Simulation summary

| compound | space group | system | functional | remark | result | experiment |
|---|---|---|---|---|---|---|
| ordered Zr₀.₂₅Ti₀.₇₅O₂ | Pm | neutral interstitial Zr, 24-atom supercell | PW91 | doubtful: the moment doesn't fit the electron count, so bands are partly filled on this k-mesh | calculated largest Eg near the Fermi energy 2.983 eV; calculated E_gap (HOMO-LUMO) 0.000 eV | - |
| TiZrBa₂O₆ | Fm3̄m | neutral Ba vacancy, 40-atom supercell | LAK | doubtful: the moment doesn't fit the electron count, so bands are partly filled on this k-mesh | calculated largest Eg near the Fermi energy 3.085 eV; calculated E_gap (HOMO-LUMO) 0.000 eV | undoped TiZrBa2O6 (alloy, Pm-3m): band gap 3.3 eV (diffuse reflectance) |
| SnGe₃Si₂N₈ | Pm | - | PBEsol0 | - | calculated largest Eg near the Fermi energy 4.592 eV; calculated E_gap (HOMO-LUMO) 4.592 eV | - |
| Mg₂SiGeO₆ | R3 | - | PBE | - | calculated largest Eg near the Fermi energy 4.887 eV; calculated E_gap (HOMO-LUMO) 4.887 eV | - |
| wurtzite InP | P63mc | neutral O interstitial, 36-atom cell | revPBE | - | calculated largest Eg near the Fermi energy 0.709 eV; calculated E_gap (HOMO-LUMO) 0.709 eV | InP (P63mc): band gap 1.42 eV (nanostructure, 300 K, photoluminescence) |
| NbFeSb | F-43m | neutral Nb-on-Sb antisite, 24-atom cell | PBEsol | - | calculated largest Eg near the Fermi energy 0.307 eV; calculated E_gap (HOMO-LUMO) 0.307 eV | undoped NbFeSb (F-43m): band gap 0.51 eV (at an unstated temperature, from high-temperature transport measurements) |
| In6PAs5 | P1 | neutral P-on-As antisite (site 1 of 5), 24-atom cell | HSE06 | - | calculated largest Eg near the Fermi energy 0.609 eV; calculated E_gap (HOMO-LUMO) 0.609 eV | - |
| Ge₇Si₅ | R3 | As substituting for Si (site 1 of 5), on 1 of 10 sublattice sites | GFN1-xTB (tight binding) | - | calculated largest Eg near the Fermi energy 0.211 eV; calculated E_gap (HOMO-LUMO) 0.000 eV | - |
| Zn₅CdS₆ | P3m1 | neutral S vacancy (site 5 of 6), 36-atom supercell | HSE06@PBE | - | calculated largest Eg near the Fermi energy 2.640 eV; calculated E_gap (HOMO-LUMO) 2.640 eV | - |
| GaInSeTe | - | 2D sheet | HSE06 | - | calculated largest Eg near the Fermi energy 2.234 eV; calculated E_gap (HOMO-LUMO) 2.234 eV | - |
| AlPSe₄ | C2 | neutral antisite Se on the P sublattice, 36-atom supercell | r2SCAN+D3(BJ) | - | calculated largest Eg near the Fermi energy 1.058 eV; calculated E_gap (HOMO-LUMO) 0.341 eV | - |
| GeSb₂Te₄ | - | Ga substituting for Ge in a sheet, on 1 of 4 sublattice sites | HSE06 | - | calculated largest Eg near the Fermi energy 0.571 eV; calculated E_gap (HOMO-LUMO) 0.000 eV | - |
| rutile GeO2 | P42/mnm | - | HSE06@PBE | - | calculated largest Eg near the Fermi energy 3.630 eV; calculated E_gap (HOMO-LUMO) 3.630 eV | band gap 4.68 eV (rutile) |
| GaAlN2 | Pmn21 | O substituting for N (next to 3 Al and 1 Ga), 1 in 16 | PBEsol+D3(BJ) | - | calculated largest Eg near the Fermi energy 2.162 eV; calculated E_gap (HOMO-LUMO) 0.000 eV | - |
| HfGeO₄ | Cmmm | neutral Ge vacancy, 24-atom supercell | vdW-DF-cx | - | calculated largest Eg near the Fermi energy 2.395 eV; calculated E_gap (HOMO-LUMO) 0.083 eV | - |
| TiPBr | - | neutral antisite P on the Ti sublattice in a sheet, 36-atom supercell | HSE06 | - | calculated largest Eg near the Fermi energy 1.118 eV; total spin moment per cell 1 μB; maximum site-projected spin moment 0.127 μB | - |
| LiKTe | P4/nmm | Co substituting for Li, doped with 12.5% cobalt and biaxially strained by +1.5% in the (001) plane | HSE06 | doubtful | calculated largest Eg near the Fermi energy 1.170 eV | - |
| TiSi₄C₅ | R3m | P substituting for Si (site 2 of 4), on 1 of 16 sublattice sites | PBE | - | calculated largest Eg near the Fermi energy 1.440 eV; calculated E_gap (HOMO-LUMO) 0.000 eV | - |
| La₂O₂Se | P3̄m1 | Eu substituting for La, on 1 of 12 sublattice sites | HSE06+D3(BJ)-ATM | - | calculated largest Eg near the Fermi energy 2.036 eV; calculated E_gap (HOMO-LUMO) 1.258 eV; total spin moment per cell 6 μB; maximum site-projected spin moment 5.927 μB | - |
| rocksalt MgO | - | P substituting for O, on 1 of 16 sublattice sites | r2SCAN | - | calculated largest Eg near the Fermi energy 3.702 eV; calculated E_gap (HOMO-LUMO) 0.000 eV | undoped MgO (rock salt, Fm-3m): band gap 7.7 eV |
| β-Ti₄Bi₂O₁₁ | - | neutral Bi vacancy, 34-atom supercell | r2SCAN | - | calculated largest Eg near the Fermi energy 1.604 eV; calculated E_gap (HOMO-LUMO) 0.635 eV | undoped Ti4Bi2O11 (monoclinic, C2/c): optical gap 3.24 eV (powder, UV-Vis diffuse reflectance) |
| CuPt-ordered Ga₀.₅Al₀.₅As | R3m | Sn substituting for Ga, on 1 of 7 sublattice sites | SCAN | - | calculated largest Eg near the Fermi energy 0.877 eV; calculated E_gap (HOMO-LUMO) 0.000 eV | - |
| Cu₂CsI₃ | Cmcm | neutral interstitial Cs, 24-atom supercell | LDA | - | calculated largest Eg near the Fermi energy 1.030 eV; calculated E_gap (HOMO-LUMO) 0.000 eV | - |
| Ga3AlN4 | Pm | Sn substituting for Ga (site 3 of 3), 16.7% Sn | WC | - | calculated largest Eg near the Fermi energy 1.477 eV; calculated E_gap (HOMO-LUMO) 0.000 eV | Al0.25Ga0.75N (alloy, amorphous): optical gap 4.1 eV (film, from transmission cutoff near 300 nm, UV-visible transmission) |